{"formula": "LaGdCuTiO6", "sg": "P21", "xc": "r2SCAN+U", "shear modulus [GPa]": 70, "Young's modulus [GPa]": 181}
{"formula": "monoclinic K3Ga2V3O12", "sg": "C2/c", "xc": "r2SCAN+U", "shear modulus [GPa]": 46, "Young's modulus [GPa]": 119}
{"formula": "cubic Mg2PtAu", "sg": "Fm-3m", "xc": "r2SCAN+rVV10", "shear modulus [GPa]": 32, "Young's modulus [GPa]": 87}
{"formula": "tetragonal Ta5AlSb2", "sg": "I4/mcm", "xc": "r2SCAN+rVV10", "shear modulus [GPa]": 103, "Young's modulus [GPa]": 263}
{"formula": "tetragonal Cd2PI", "sg": "I-42d", "xc": "r2SCAN+rVV10", "shear modulus [GPa]": 11, "Young's modulus [GPa]": 31}
{"formula": "HfRhCu2", "sg": "I4/mmm", "xc": "r2SCAN meta-GGA", "shear modulus [GPa]": 61, "Young's modulus [GPa]": 164}
{"formula": "GaSiPN4", "sg": "R-3", "xc": "r2SCAN meta-GGA", "shear modulus [GPa]": 110, "Young's modulus [GPa]": 286}
{"formula": "rhombohedral HfGeBr6", "sg": "R3", "xc": "r2SCAN meta-GGA", "shear modulus [GPa]": 5, "Young's modulus [GPa]": 14}
{"formula": "monoclinic MgTaVCoIr2Sb3", "sg": "Cc", "xc": "r2SCAN meta-GGA", "shear modulus [GPa]": 74, "Young's modulus [GPa]": 191}
{"formula": "CsCl-type ScIr", "xc": "DFT (PBEsol)", "shear modulus [GPa]": 70, "Young's modulus [GPa]": 185}
{"formula": "V5WSi2", "sg": "Pmn21", "xc": "r2SCAN meta-GGA", "shear modulus [GPa]": 103, "Young's modulus [GPa]": 267}
{"formula": "trigonal W4Mo2O15F3", "sg": "P-3m1", "xc": "DFT (PBEsol)", "shear modulus [GPa]": 85, "Young's modulus [GPa]": 220}
{"formula": "monoclinic digallium pentatelluride", "sg": "C2/m", "xc": "r2SCAN+rVV10", "shear modulus [GPa]": 14, "Young's modulus [GPa]": 35}
{"formula": "tetragonal Nb3Tc4ZnSi", "sg": "I4mm", "xc": "DFT (PBEsol)", "shear modulus [GPa]": 113, "Young's modulus [GPa]": 293}
{"formula": "tetragonal yttrium oxyfluoride", "xc": "r2SCAN meta-GGA", "shear modulus [GPa]": 57, "Young's modulus [GPa]": 149}
{"formula": "tetragonal CaCoN", "sg": "P42/mmc", "xc": "r2SCAN meta-GGA", "shear modulus [GPa]": 59, "Young's modulus [GPa]": 151}
{"formula": "InAlS3", "sg": "P61", "xc": "r2SCAN meta-GGA", "shear modulus [GPa]": 19, "Young's modulus [GPa]": 47}
{"formula": "monoclinic Cu2Be13Te14", "sg": "Pm", "xc": "r2SCAN+rVV10", "shear modulus [GPa]": 40, "Young's modulus [GPa]": 99}
{"formula": "orthorhombic tin monosulfide", "sg": "Ama2", "xc": "r2SCAN+rVV10", "shear modulus [GPa]": 19, "Young's modulus [GPa]": 46, "experiment": "SnS (Pnma): shear modulus = 23.11 GPa (polycrystal, 97% dense, ultrasonic speeds), Young's modulus = 39.6 GPa (ultrasonic pulse echo)"}
{"formula": "cubic TaWReBe", "sg": "F-43m", "xc": "r2SCAN meta-GGA", "shear modulus [GPa]": 25, "Young's modulus [GPa]": 72}
{"formula": "monoclinic LiAlGe5", "sg": "C2", "xc": "r2SCAN+rVV10", "shear modulus [GPa]": 35, "Young's modulus [GPa]": 89}
{"formula": "Ga2CN", "sg": "P-4m2", "xc": "r2SCAN meta-GGA", "shear modulus [GPa]": 85, "Young's modulus [GPa]": 217}
{"formula": "orthorhombic Nb3VNi2", "sg": "Fmm2", "xc": "r2SCAN meta-GGA", "shear modulus [GPa]": 69, "Young's modulus [GPa]": 184}
{"formula": "orthorhombic K2(NO3)(N3)", "sg": "Pca21", "xc": "r2SCAN+rVV10", "shear modulus [GPa]": 15, "Young's modulus [GPa]": 38}
{"formula": "orthorhombic YTa2N4", "sg": "Cmcm", "xc": "r2SCAN meta-GGA", "shear modulus [GPa]": 165, "Young's modulus [GPa]": 410}
{"formula": "CoFeO2(OH)2", "sg": "C2/m", "xc": "r2SCAN+rVV10", "shear modulus [GPa]": 54, "Young's modulus [GPa]": 142}
{"formula": "monoclinic KHgSbTe3", "sg": "P21/c", "xc": "r2SCAN meta-GGA", "shear modulus [GPa]": 9, "Young's modulus [GPa]": 22}
{"formula": "delafossite cuprous ferrite", "xc": "r2SCAN+U", "shear modulus [GPa]": 53, "Young's modulus [GPa]": 142}
{"formula": "Al2O3", "sg": "Pna21", "xc": "r2SCAN meta-GGA", "shear modulus [GPa]": 117, "Young's modulus [GPa]": 298, "experiment": "Al2O3 (phase not stated): shear modulus = 163 GPa (polycrystal, 298 K), Young's modulus = 386 GPa (ceramic, 99.8% alumina)"}
{"formula": "rhombohedral Hf4NH5", "sg": "R3m", "xc": "r2SCAN meta-GGA", "shear modulus [GPa]": 50, "Young's modulus [GPa]": 138}
{"formula": "monoclinic Sc2Ga3HO6F", "sg": "P2/m", "xc": "r2SCAN meta-GGA", "shear modulus [GPa]": 28, "Young's modulus [GPa]": 70}
{"formula": "NiFe2GaTe2", "sg": "P63/mmc", "xc": "r2SCAN meta-GGA", "shear modulus [GPa]": 18, "Young's modulus [GPa]": 47}